{"formula": "BiBr", "sg": "C2/m", "xc": "DFT (LDA)", "cell volume per atom [Å3/atom]": 32.6}
{"formula": "CuAuO₂", "sg": "R3̄m", "case": "at p = 8 GPa", "xc": "PET-OMat-S (machine-learned potential)", "cell volume per atom [Å3/atom]": 11.5}
{"formula": "TaVO5", "sg": "P21/m", "case": "-1.2% biaxial strain in the (001) plane", "xc": "PET-MAD-S 1.6 (machine-learned potential)", "cell volume per atom [Å3/atom]": 12.7, "experiment": "unstrained TaVO5 (Pnma): volume = 16.19 Å³/atom (diffraction)"}
{"formula": "AgMnAs", "sg": "P4/nmm", "xc": "DFT (PBE)", "cell volume per atom [Å3/atom]": 17.4}